Calculated properties

We ran DFT (PBEsol) on monoclinic GeHf3O8 [P2/m] and found that its ρ is 8.638 g/cm^3, its average nearest-neighbour interatomic distance is 2.004 Å, its lattice constant a is 4.734 Å, its unit-cell parameter b is 3.150 Å, its lattice constant c is 9.489 Å and its β (conventional cell) is 90.82 deg.
We ran rev-vdW-DF2 on tetragonal tin magnesium selenide (SnMgSe2) [P4mm] and found that its ρ is 4.581 g/cm^3, its average nearest-neighbour interatomic distance is 2.686 Å, its lattice constant a is 5.154 Å, its lattice constant c is 4.107 Å and its average Se-site bond length (4 nearest neighbors) is 2.770 Å.
When MgCdZnSe3 [P3m1] is calculated with DFT (PBE), the ρ is 4.546 g/cm^3, the average nearest-neighbour interatomic distance is 2.555 Å, the lattice constant a is 4.223 Å, the lattice constant c is 20.77 Å and the average Se-site bond length (4 nearest neighbors) is 2.591 Å.
We ran DFT (PBE) on trigonal intermetallic Ni2CuPb [P3m1] and found that its ρ is 11.22 g/cm^3, its average nearest-neighbour interatomic distance is 2.610 Å, its lattice constant a is 4.327 Å and its lattice constant c is 10.62 Å.
We ran r2SCAN meta-GGA on cubic strontium iodide (SrI2) [Fm-3m] (-1.5% isotropic strain within the (001) plane) and found that its ρ is 4.465 g/cm^3, its average nearest-neighbour interatomic distance is 3.455 Å, its shortest I nearest-neighbour distance is 3.455 Å, its longest I bond length in the first coordination shell is 3.455 Å and its strain component in the direction normal to (001) is 0.577 %. In experiments on unstrained SrI2 (Pbca), the density is 4.55 g/cm³.
When orthorhombic ZrSiO4 [Cmmm] is calculated with DFT (PBE), the ρ is 4.810 g/cm^3, the average nearest-neighbour interatomic distance is 1.867 Å, the lattice constant a is 6.414 Å, the unit-cell parameter b is 6.613 Å, the lattice constant c is 2.984 Å and the average Zr-site bond length (6 nearest neighbors) is 2.087 Å. As measured, ZrSiO4 (zircon, I41/amd) has a density of 4670 kg/m³.
When rhombohedral lithium tantalum osmium sulfide (Li2TaOsS6) [R3] is calculated with DFT (PBEsol), the ρ is 5.584 g/cm^3, the average nearest-neighbour interatomic distance is 2.356 Å, the lattice constant a is 6.127 Å, the lattice constant c is 15.85 Å and the average S-site bond length (3 nearest neighbors) is 2.382 Å.
When monoclinic Sn2Si2SO7 [Cm] is calculated with r2SCAN meta-GGA, the ρ is 4.746 g/cm^3, the average nearest-neighbour interatomic distance is 1.731 Å, the lattice constant c is 6.153 Å, the β (conventional cell) is 124.5 deg and the average distance from the Sn site to the atoms in its nearest-neighbour shell is 2.284 Å.
We ran DFT (PBEsol) on rhombohedral lithium silver chloride (LiAgCl2) [R-3m] and found that its ρ is 3.632 g/cm^3, its average nearest-neighbour interatomic distance is 2.356 Å, its lattice constant a is 3.663 Å, its lattice constant c is 21.92 Å and its average Cl-site bond length (4 nearest neighbors) is 2.457 Å.
When trigonal ZrSiGe2 [P3m1] is calculated with DFT (PBE), the ρ is 4.316 g/cm^3, the average nearest-neighbour interatomic distance is 2.491 Å, the lattice constant a is 4.035 Å, the lattice constant c is 7.217 Å and the average Zr-site bond length (4 nearest neighbors) is 2.664 Å.
We ran DFT (PBE) on C15 NbCr2 [Fd-3m] (+3% isotropic strain within the (001) plane) and found that its ρ is 7.676 g/cm^3, its average nearest-neighbour interatomic distance is 2.563 Å, its shortest Cr nearest-neighbour distance is 2.444 Å, its longest Cr bond length in the first coordination shell is 2.527 Å and its strain component in the direction normal to (001) is -3.934 %. In experiments on unstrained NbCr2 (Fd-3m), the density is 7.76 g/cm³.
When ReVS2Se2 [P-6m2] is calculated with PBE+D3(BJ), the ρ is 7.452 g/cm^3, the average nearest-neighbour interatomic distance is 2.433 Å, the lattice constant a is 3.172 Å, the lattice constant c is 11.74 Å and the average Re-site bond length (6 nearest neighbors) is 2.524 Å.
When SrCO3 [Pnma] is calculated with DFT (PBE), the ρ is 3.300 g/cm^3, the average nearest-neighbour interatomic distance is 1.540 Å, the lattice constant a is 7.130 Å, the unit-cell parameter b is 8.988 Å, the lattice constant c is 4.637 Å and the average Sr-site bond length (6 nearest neighbors) is 2.545 Å. Experiment gives it a density of 3.785 g/cm³ (strontianite, X-ray density from cell) and a = 5.11 Å (oP20, on the paper's own axes).
We ran DFT (PBEsol) on cubic intermetallic RuNi2Ga [Fm-3m] (remark: doubtful) and found that its ρ is 9.936 g/cm^3.
When cubic barium strontium titanium oxide (BaSrTi2O6) [Fm-3m] (-1.5% isotropic strain within the (001) plane) is calculated with DFT-LDA, the ρ is 5.910 g/cm^3, the average nearest-neighbour interatomic distance is 2.095 Å, the shortest Ti nearest-neighbour distance is 1.925 Å, the longest Ti bond length in the first coordination shell is 1.974 Å and the strain component in the direction normal to (001) is 1.005 %.
When trigonal FeGe2SeTe2 [P3m1] is calculated with DFT (PBEsol) (remark: not the ground state), the ρ is 6.721 g/cm^3, the average nearest-neighbour interatomic distance is 2.753 Å, the lattice constant a is 3.963 Å, the lattice constant c is 9.724 Å and the average Fe-site bond length (3 nearest neighbors) is 2.572 Å.
We ran rev-vdW-DF2 on trigonal PbReS2Se2 [P3m1] and found that its ρ is 7.616 g/cm^3, its average nearest-neighbour interatomic distance is 2.594 Å, its lattice constant a is 3.656 Å, its lattice constant c is 11.59 Å and its average Pb-site bond length (6 nearest neighbors) is 2.752 Å.
When rhombohedral B4PAs2Sb [R3m] is calculated with DFT (PBEsol), the ρ is 5.067 g/cm^3, the average nearest-neighbour interatomic distance is 2.046 Å, the lattice constant a is 3.420 Å, the lattice constant c is 33.57 Å and the average B-site bond length (4 nearest neighbors) is 2.097 Å.
When tetragonal sodium zinc arsenide (NaZnAs) [P4/nmm] is calculated with DFT (PBEsol), the ρ is 4.529 g/cm^3, the average nearest-neighbour interatomic distance is 2.727 Å, the lattice constant a is 4.120 Å, the lattice constant c is 7.054 Å and the average Zn-site bond length (4 nearest neighbors) is 2.569 Å. Experimentally, it has a = 4.176 Å.
We ran DFT (PBE) on Mn2BiCl [P-6m2] and found that its ρ is 6.176 g/cm^3, its average nearest-neighbour interatomic distance is 2.847 Å, its lattice constant a is 4.117 Å, its lattice constant c is 6.489 Å and its average Bi-site bond length (6 nearest neighbors) is 2.814 Å.
When tetragonal MoTiCN [P4/mmm] is calculated with DFT-LDA, the ρ is 7.377 g/cm^3, the average nearest-neighbour interatomic distance is 2.115 Å, the lattice constant a is 3.006 Å, the lattice constant c is 4.231 Å and the average Mo-site bond length (6 nearest neighbors) is 2.122 Å.
We ran DFT (PBE) on ZrSi5C4Ge2 [Pmm2] and found that its ρ is 4.029 g/cm^3, its average nearest-neighbour interatomic distance is 2.061 Å, its lattice constant a is 3.390 Å, its unit-cell parameter b is 3.400 Å, its lattice constant c is 15.20 Å and its average Zr-site bond length (4 nearest neighbors) is 2.187 Å.
When cubic tungsten oxide (WO2) [Pa-3] is calculated with DFT (PBEsol), the ρ is 11.80 g/cm^3, the average nearest-neighbour interatomic distance is 2.026 Å, the lattice constant a is 4.953 Å and the average W-site bond length (6 nearest neighbors) is 2.026 Å. Experimentally, WO2 (monoclinic, P21/c) has a density of 10.8 g/cm³ (298 K).
When Sc2YGa3N6 [Cm] is calculated with DFT (PBE), the ρ is 5.592 g/cm^3, the average nearest-neighbour interatomic distance is 2.058 Å, the lattice constant a is 9.794 Å, the unit-cell parameter b is 4.553 Å, the lattice constant c is 6.428 Å and the β (conventional cell) is 102.0 deg.